CsSbF6 (cesium hexafluoroantimonate) (space group R-3) was studied in HSE, where its HSE06 Fermi surface complexity factor for electrons equals 0.9, its effective mass m* of electrons along the axis of smallest mass from the HSE06 hybrid functional equals 0.869 mₑ, its HSE06 conduction-band effective mass in the heavy-mass direction equals 1.00 mₑ, its assured electron complexity factor (HSE06) equals 0.9, its assured HSE06 electron DOS effective mass equals 0.88 mₑ and its minimum vertical separation between the two lowest conduction bands near the CBM (HSE06, up to 5 eV) equals 4.87 eV.
Within r²SCAN, intermetallic Zr6ReBi2 (space group P-62m) (remark: the magnetic order is undecided) is found to have a total magnetic moment per atom of 0.1 μB per atom.
Within HSE, ordered CuGa0.5Al0.5S2 (space group I-4) is found to have a lattice thermal conductivity along the most conductive direction at room temperature from the Boltzmann transport equation with HSE06 of 6.95 W/m-K.
ScPd2In4 (space group P4/mmm) (element: Pd, at: M) was studied in r2SCAN, harmonic, where its single-axis r.m.s. atomic displacement √⟨u²⟩ of Pd at T = 0 K (r2SCAN meta-GGA) equals 0.0437 angstrom and its single-axis r.m.s. atomic displacement √⟨u²⟩ of Pd at T = 298 K (r2SCAN meta-GGA) equals 0.112 angstrom.
CdO (cadmium(II) oxide) (space group Fm-3m) was studied in r²SCAN, where its shear modulus equals 53 GPa and its modulus of elasticity equals 143 GPa.
Within G₀W₀@r2SCAN, yttrium rhodium oxide (YRhO3) (space group Pnma) is found to have a calculated G₀W₀ bandgap Eg entering the impact ionisation rates of 2.12 eV, a G0W0 onset energy for rapid impact ionization by hot holes of 3.5 eV and a hot-electron lifetime 15 eV above the conduction band edge (G0W0) of 1.11 fs.
In the lab, BaZrO3 (Pm-3m) shows a band gap of 5.0 eV (perovskite, powder, optical spectroscopy). Within HSE, cubic BaZrO3 (space group Pm-3m) is found to have a calculated Eg of 4.7 eV.
Within r2SCAN's bands fitted to HSE06's (with spin-orbit coupling), cesium indium iodide (CsInI2) (space group R-3m) (temperature: 600, bands: hse06, carriers: electrons, doping: 19) is found to have a bandgap of the input band structure (HSE06 with SOC) of 3.03 eV.